DFT results

Calculations on In4AsSb3 (Pmm2) (-2% biaxial strain in the (001) plane) with HSE06 yield a cell volume per atom of 32.5 Å3/atom. With r2SCAN+SOC, we obtain for VGe2W3 (P4/mmm, no. 123) a cell volume per atom of 14.9 Å3/atom. With r2SCAN, we obtain for Hg2Cd3S2Te3 (R3m) a cell volume per atom of 31.3 Å3/atom. Calculations on CuPb2As3 (Cc, no. 9) with PBEsol yield a cell volume per atom of 27.0 Å3/atom. With HSE06, we obtain for SrAg2GaAl (Imm2, no. 44) a cell volume per atom of 22.6 Å3/atom. Calculations on Ge2Sn4SiC (Amm2, no. 38) (uniaxial [100] strain of -1.6%) with LDA yield a cell volume per atom of 23.5 Å3/atom. Calculations on HfThCl8 (I-4m2, no. 119) ((110) plane strained biaxially by +1.5%) with PBEsol yield a cell volume per atom of 24.8 Å3/atom. With SevenNet-l3i5 (machine-learned potential), we obtain for Ta2Al3 (C2/m, no. 12) (remark: doubtful: it relaxed to a cell whose proportions differ from the given one's by over 8%) a cell volume per atom of 16.4 Å3/atom. Calculations on IrN2 (P21/c, no. 14) (uniaxial [100] strain of -1.5%) with GAM yield a cell volume per atom of 9.3 Å3/atom. Calculations on PbSi4C (Imm2, no. 44) (uniaxial [010] strain of -1.2%) with HSE06 yield a cell volume per atom of 19.0 Å3/atom. With PBEsol, we obtain for CuScO2 (C2/m, no. 12) a cell volume per atom of 12.6 Å3/atom. Measurements on CuScO2 (P63/mmc) find a volume of 12.79 Å³/atom (250 K, diffraction). Calculations on AlSiP (Cm) with PET-OMAD-S (machine-learned potential) yield a cell volume per atom of 20.4 Å3/atom. With PBEsol, we obtain for FeRh2In (R-3m, no. 166) (remark: not the ground state) a cell volume per atom of 14.7 Å3/atom. With PET-MAD-S 1.6+D3(BJ) (machine-learned potential), we obtain for ZnSbS3 (C2/m, no. 12) a cell volume per atom of 22.7 Å3/atom. With r2SCAN, we obtain for BaPdSiGe2 (I4mm) (+1% biaxial strain in the (100) plane) a cell volume per atom of 21.3 Å3/atom. With PET-MAD-S 1.6 (machine-learned potential), we obtain for tetragonal AgGaS2 (uniaxial [001] strain of +0.75%) a cell volume per atom of 21.6 Å3/atom. When unstrained AgGaS2 (I-42d) is measured, the volume is 21.15 Å³/atom (diffraction). Calculations on CaZr2Ag2 (I4/mmm) with LDA yield a cell volume per atom of 22.3 Å3/atom. Calculations on Li3Ag3In2Al4Se12 (I-4, no. 82) with r2SCAN+D3(BJ) yield a cell volume per atom of 24.4 Å3/atom. Calculations on cubic perovskite SrSiO3 (at a pressure of 10 GPa) with AFQMC yield a cell volume per atom of 9.4 Å3/atom. In the lab, SrSiO3 (C2/c) at ambient pressure shows a volume of 14.87 Å³/atom (293 K, diffraction). Calculations on YAgSn2S4 (P2/m, no. 10) with PBEsol yield a cell volume per atom of 22.2 Å3/atom. With HISS, we obtain for MnPt5 (Cmmm, no. 65) a cell volume per atom of 15.1 Å3/atom. Calculations on In5GaAs2Sb4 (C2, no. 5) with HISS yield a cell volume per atom of 31.0 Å3/atom. With HSE06, we obtain for TaRuAgCu (Pmmm, no. 47) a cell volume per atom of 14.9 Å3/atom. Calculations on Y3Au2In (P4/mmm) (-2% biaxial strain in the (100) plane) with MS-B86bl yield a cell volume per atom of 23.9 Å3/atom. With TM, we obtain for ordered Cs0.5K0.5RbTe (P-3m1, no. 164) a cell volume per atom of 41.4 Å3/atom. Calculations on AuPbSb (F-43m, no. 216) with SCAN+rVV10 yield a cell volume per atom of 26.4 Å3/atom. With r2SCAN, we obtain for Mg3BN3 (P4/mmm, no. 123) (uniaxial [001] strain of +2%) a cell volume per atom of 10.8 Å3/atom. When unstrained Mg3BN3 (P63/mmc) is measured, the volume is 12.46 Å³/atom (diffraction). With LAK, we obtain for CsBe4P3 (P4/mmm, no. 123) a cell volume per atom of 17.3 Å3/atom. With MACE-MPA-0 (machine-learned potential), we obtain for ordered Cs0.25Rb0.25Li0.5I (Imm2, no. 44) ((100) plane strained biaxially by +2%) a cell volume per atom of 44.1 Å3/atom. With r2SCAN, we obtain for chalcopyrite AgInS2 (I-42d, no. 122) a cell volume per atom of 24.6 Å3/atom. In the lab, it shows a volume of 24.16 Å³/atom (diffraction). With r2SCAN, we obtain for Cs2K2ZnP2 (R-3m, no. 166) a cell volume per atom of 38.7 Å3/atom. Calculations on γ′-TiCo3 ((111) plane strained biaxially by -3.6%) with MACE-MPA-0 (machine-learned potential) yield a cell volume per atom of 11.1 Å3/atom. Measurements on unstrained TiCo3 (Pm-3m) find a volume of 11.80 Å³/atom (diffraction).